With DFT (PBE), we obtain for NbTi₃C₄ (Pmmm) (+1.2% equibiaxial strain in (001)) (remark: doubtful: the k-mesh, or the interpolation on it, may be too coarse) a D(E) averaged from about 0.2 eV below to about 0.2 eV above EF of 0.248 states/eV per atom.
Calculations on Mn₃Ni₃Sn₂ (Pm) (uniaxial [100] strain of +1.2%) with DFT (PBE) yield a D(E) averaged from about 0.2 eV below to about 0.2 eV above EF of 0.728 states/eV per atom, a degree of spin polarisation around EF of -3.31 %, a maximum local spin moment of 3.331 Bohr magnetons, a strain-induced change in total energy of 0.765 meV per atom and a σ_uniaxial (tensile > 0) of 1.470 GPa.
Calculations on NiPdSi₂ (P2₁/m) with DFT (PBEsol) yield a D(E) averaged from about 0.2 eV below to about 0.2 eV above EF of 0.305 states/eV per atom.
With LAK, we obtain for Nb₂WMo₂ (I4/mmm) (uniaxial [100] strain of -3%) a D(E) averaged from about 0.2 eV below to about 0.2 eV above EF of 0.512 states/eV per atom.
With DFT (PBE), we obtain for Au2AgSn2 (P3m1) a D(E) averaged from about 0.2 eV below to about 0.2 eV above EF of 0.393 states/eV per atom.
Calculations on Ni₂CuSn (Ama2) (-1.2% equibiaxial strain in (001)) with DFT (PBE) yield a D(E) averaged from about 0.2 eV below to about 0.2 eV above EF of 0.582 states/eV per atom.
With LAK, we obtain for ordered W₀.₅Mo₀.₅N (P3̄m1) (+2.4% equibiaxial strain in (101̄0)) a D(E) averaged from about 0.2 eV below to about 0.2 eV above EF of 0.473 states/eV per atom and a Fermi-surface average of vF of 6.984 10⁵ m/s.
Calculations on Ta₃C₂ (P6₃/mmc) with DFT (PBE) yield a D(E) averaged from about 0.2 eV below to about 0.2 eV above EF of 0.598 states/eV per atom.
Experimentally, Sr3Fe2O5 (Immm) has an ordered moment of 2.76 μB (for Fe, at 1.4 K, by neutron diffraction, on a powder). With DFT-LDA, we obtain for Sr₃Fe₂O₅ (Immm) (-1% equibiaxial strain in (001)) a D(E) averaged from about 0.2 eV below to about 0.2 eV above EF of 0.470 states/eV per atom, a degree of spin polarisation around EF of -67.44 % and a maximum local spin moment of 2.276 Bohr magnetons.
Experimentally, CrAs (MnP type, Pnma) has an ordered moment of 1.67 μB (for Cr, double-helix order). Calculations on chromium monoarsenide (CrAs) (P6₃/mmc) with SCAN yield a D(E) averaged from about 0.2 eV below to about 0.2 eV above EF of 0.469 states/eV per atom, a Fermi-surface average of vF of 4.287 10⁵ m/s, a degree of spin polarisation around EF of 68.13 % and a maximum local spin moment of 3.213 Bohr magnetons.
With DFT-LDA, we obtain for Li₂Fe₂PAs (P4mm) (uniaxial [001] strain of -2.25%) a D(E) averaged from about 0.2 eV below to about 0.2 eV above EF of 0.555 states/eV per atom.
Calculations on a two-dimensional crystal of TaWS₄ (uniaxial strain εxx = +1.5%, x ∥ shortest lattice vector) with PW91 yield a D(E) averaged from about 0.2 eV below to about 0.2 eV above EF of 0.395 states/eV per atom.
With r2SCAN meta-GGA, we obtain for Ni₃Au₃Sn₂ (R3̄m) (+3% biaxial (101̄0) strain at constant perpendicular cell length) a D(E) averaged from about 0.2 eV below to about 0.2 eV above EF of 0.476 states/eV per atom, a strain-induced change in total energy of 20.98 meV per atom and a mean in-plane stress (negative in compression) of 6.434 GPa.
Calculations on Zr2AgIn (P4mm) (on the lattice of Ti2AgIn) with DFT-LDA yield a D(E) averaged from about 0.2 eV below to about 0.2 eV above EF of 0.743 states/eV per atom and a Fermi-surface average of vF of 3.583 10⁵ m/s.
Calculations on MnFeCo₆ (P4/mmm) with DFT (PBE) yield a D(E) averaged from about 0.2 eV below to about 0.2 eV above EF of 1.406 states/eV per atom.
With WC, we obtain for PtBi2 (P31m) a D(E) averaged from about 0.2 eV below to about 0.2 eV above EF of 0.398 states/eV per atom.
With DFT (PBEsol), we obtain for RuNi3 (Pmmn) a D(E) averaged from about 0.2 eV below to about 0.2 eV above EF of 1.810 states/eV per atom.
With r2SCAN+rVV10, we obtain for PbSi₃C₂Ge₂ (Cmm2) (uniaxially strained by -3% along [001], zero transverse strain) a D(E) averaged from about 0.2 eV below to about 0.2 eV above EF of 0.243 states/eV per atom.
With DFT (PBEsol), we obtain for argentic oxide (AgO) (P4₂/mmc) (+0.75% equibiaxial strain in (001)) a D(E) averaged from about 0.2 eV below to about 0.2 eV above EF of 0.431 states/eV per atom, a Fermi-surface average of vF of 3.672 10⁵ m/s, a strain-induced change in total energy of 0.377 meV per atom and a mean in-plane stress (negative in compression) of 0.815 GPa.
With WC, we obtain for Co₂PdPtCu₄ (P4mm) (at p = 15 GPa) a D(E) averaged from about 0.2 eV below to about 0.2 eV above EF of 0.683 states/eV per atom, a degree of spin polarisation around EF of -46.51 % and a maximum local spin moment of 1.664 Bohr magnetons.
Calculations on FeNiB₂ (Amm2) with DFT-LDA yield a D(E) averaged from about 0.2 eV below to about 0.2 eV above EF of 0.518 states/eV per atom, a Fermi-surface average of vF of 2.557 10⁵ m/s, a degree of spin polarisation around EF of -3.57 % and a maximum local spin moment of 0.694 Bohr magnetons.
With DFT (PBEsol), we obtain for orthorhombic chromium monoboride (-0.8% equibiaxial strain in (001)) a D(E) averaged from about 0.2 eV below to about 0.2 eV above EF of 0.656 states/eV per atom, a Fermi-surface average of vF of 3.449 10⁵ m/s, a strain-induced change in total energy of 2.304 meV per atom and a mean in-plane stress (negative in compression) of -5.636 GPa.
Calculations on Nd₂Li₃Ag (R3̄m) with DFT (PBEsol) yield a D(E) averaged from about 0.2 eV below to about 0.2 eV above EF of 2.737 states/eV per atom, a degree of spin polarisation around EF of 73.09 % and a maximum local spin moment of 3.388 Bohr magnetons.
Calculations on FeMoSi₂ (P2₁) (applied [010]–[100] shear of +4.5%) with DFT (PBE) yield a D(E) averaged from about 0.2 eV below to about 0.2 eV above EF of 0.759 states/eV per atom, a degree of spin polarisation around EF of -0.50 % and a maximum local spin moment of 0.655 Bohr magnetons.
With rev-vdW-DF2, we obtain for ferrous telluride (FeTe) (P4/nmm) (using the FeSe cell parameters) a D(E) averaged from about 0.2 eV below to about 0.2 eV above EF of 0.703 states/eV per atom, a Fermi-surface average of vF of 3.397 10⁵ m/s, a degree of spin polarisation around EF of -5.12 % and a maximum local spin moment of 1.871 Bohr magnetons.
With PBE+SOC, we obtain for InGa₂N₂As (P3m1) (-2% equibiaxial strain in (112̄0)) a D(E) averaged from about 0.2 eV below to about 0.2 eV above EF of 0.102 states/eV per atom.
With DFT (PBEsol), we obtain for Li₂CoGeO₄ (P2/m) (uniaxially strained by +2% along [010], zero transverse strain) (remark: doubtful) a D(E) averaged from about 0.2 eV below to about 0.2 eV above EF of 0.369 states/eV per atom.
Calculations on Cu2ReMoO6 (R-3) with DFT (PBE) yield a D(E) averaged from about 0.2 eV below to about 0.2 eV above EF of 0.557 states/eV per atom.
With DFT (PBEsol), we obtain for YHg (Pm3̄m) a D(E) averaged from about 0.2 eV below to about 0.2 eV above EF of 1.054 states/eV per atom, a Fermi-surface average of vF of 3.596 10⁵ m/s, a polarization-averaged intraband plasma energy of 4.523 eV and an orientation-averaged ρλ product of 11.85 10⁻¹⁶ Ω m².
With r2SCAN meta-GGA, we obtain for RuNiAl₂ (Fm3̄m) a D(E) averaged from about 0.2 eV below to about 0.2 eV above EF of 0.376 states/eV per atom and a Fermi-surface average of vF of 4.474 10⁵ m/s.
With LAK, we obtain for Sn₂CGe (P4̄m2) a D(E) averaged from about 0.2 eV below to about 0.2 eV above EF of 0.093 states/eV per atom.
With rSCAN, we obtain for ScIrPd (Imma) a D(E) averaged from about 0.2 eV below to about 0.2 eV above EF of 0.863 states/eV per atom.